First-principles data

Compound & Space group & Case & Functional & Remark & Result & expt. \\
\hline
InGa₅Te₆ & - & 2D form & PBEsol+D3(BJ) & - & computed E_gap 1.4 eV & - \\
In3AlO6 & R32 & R3 order with 38% unlike pairs & GGA-PBE & doubtful & hole conductivity effective mass (directional harmonic mean) 4.173 m₀ & - \\
Cd₃ZnS₃Se & Ima2 & - & GGA-PBEsol & - & mean atomic volume 24 Å³ per atom & - \\
alpha-Sn & Fd-3m & - & SCAN & - & bulk modulus 42 GPa & bulk modulus = 43 GPa (diamond cubic (alpha)) \\
AuCuSn2 & Imm2 & +3% biaxial strain in the (100) plane, other dimensions held & DFT-LDA & - & electronic DOS in a window of about ±0.2 eV centered on the Fermi energy 0.371 states/eV per atom & - \\
ZrNb₂MoN₄ & P-3m1 & +1% biaxial strain in the (11-20) plane & GGA-PBEsol & - & mean atomic volume 11 Å³ per atom & - \\
V₂MnCoBi₂ & R3m & - & GGA-PBE & - & calculated density 9.920 g cm⁻³; average nearest-neighbor distance 2.499 Å; a-axis lattice constant 4.268 Å; c-axis length 20.18 Å; mean distance d_avg of the 4 nearest atoms from the Bi site 2.585 Å & - \\
AlB5N6 & Cm & +0.8% biaxial strain in the (001) plane & DFT-LDA & - & a-axis lattice constant 13.92 Å; unit cell dimension b 2.636 Å; c-axis length 4.290 Å; calculated density 3.484 g cm⁻³; average nearest-neighbor distance 1.572 Å; shortest B–neighbor distance in the first coordination shell 1.495 Å & - \\